Simulation summary

ordered Ba$_{0.5}$Ca$_{0.5}$TiO$_{3}$ in P4/mmm, tetragonal, (110)-plane biaxial strain: +3%; r2SCAN; cell length a: 3.957 Å; c-axis length: 8.083 Å; density: 4.849 g/cm³; mean nearest-neighbour distance: 2.130 Å; d$_{min}$(O–first shell): 1.943 Å; maximum distance from O to its first-shell neighbors: 2.099 Å
příbramite (CuSbSe$_{2}$), (001)-plane biaxial strain: +1.5%; PBE; volume per atom: 24.9 Å^3/atom
LaRbS2 in R-3m, #166, +1% (0001) biaxial strain; WC (remark: without LO-TO splitting); highest-frequency Γ mode without LO–TO splitting: 239 cm⁻¹
ordered W$_{0.5}$Mo$_{0.5}$STe in P$\bar{6}$m2, hexagonal, at a pressure of 6 GPa; r2SCAN+rVV10; frequency of the lowest Γ-point optical mode (negative values denote imaginary frequencies): 39.00 cm⁻¹
ordered Ga$_{0.75}$Al$_{0.25}$Sb in P$\bar{4}$m2, tetragonal; PBE; G$_{H}$: 28.05 GPa; isotropic Young's modulus in the Voigt–Reuss–Hill (VRH) scheme: 69.73 GPa; elastic modulus C$_{11}$: 86.65 GPa; elastic modulus C$_{12}$: 17.42 GPa; elastic modulus C$_{13}$: 31.70 GPa; elastic modulus C$_{33}$: 71.74 GPa
TiVO4, sheet, +1.6% biaxial strain in its plane; PBEsol; DOS within ~0.2 eV of E$_{F}$: 0.579 states/eV per atom; electron spin polarization in an energy window around E$_{F}$: 99.91 %; maximum site-projected spin moment: 0.775 μ_B; strain energy per atom: 6.872 meV per atom; average in-plane stress (tensile positive): 2.782 N/m
Ge2SeS in Pmc21; LDA; formation enthalpy: -0.26 eV atom⁻¹
BN, two-dimensional (2D) nanosheet; r2SCAN+SOC; calculated smallest valence-to-conduction band gap at the same k-point: 5.429 eV
BaMgC2O6 in R-3m, +2.25% biaxial strain in the (10-10) plane; PET-OMAD-S (machine-learned potential); volume per atom: 12.5 Å^3/atom [measured: unstrained BaMgC2O6 (R-3m): volume = 12.21 Å³/atom (diffraction)]
hcp Ru in P63/mmc, at 2 GPa; EAM (force field); volume per atom: 13.5 Å^3/atom [measured: Ru (P63/mmc) at ambient pressure: volume = 13.57 Å³/atom (diffraction)]
Bi$_{2}$S$_{3}$ in Pnma, orthorhombic, under uniaxial strain of +2% in the [010] direction, other dimensions fixed; LDA; calculated smallest valence-to-conduction band gap at the same k-point: 1.130 eV [measured: Bi2S3 (Pnma): smallest direct gap = 1.7 eV (electrodeposited film)]
Ga4Al2N3P3 in P3m1, at 6 GPa; LDA; volume per atom: 14.4 Å^3/atom
ordered CdSe$_{0.5}$Te$_{0.5}$ in C2, monoclinic; r2SCAN; E − E(C222 ordering): 2.801 meV per atom
ordered CuAl$_{0.5}$Ga$_{0.5}$O$_{2}$ in P$\bar{3}$m1, trigonal, (0001)-plane biaxial strain: -2%; GW (G0W0@PBEsol); calculated VBM–CBM gap: 2.38 eV [measured: unstrained CuAl0.5Ga0.5O2 (alloy, R-3m): band gap = 2.84 eV (optical absorption)]
Mn$_{3}$ZnF$_{8}$ in P$\bar{4}$2m, tetragonal; PBEsol; CBM effective mass: 0.47 m_0
Mn$_{2}$ZnO$_{3}$ in Immm, orthorhombic; PBE+U; volume per atom: 11.0 Å^3/atom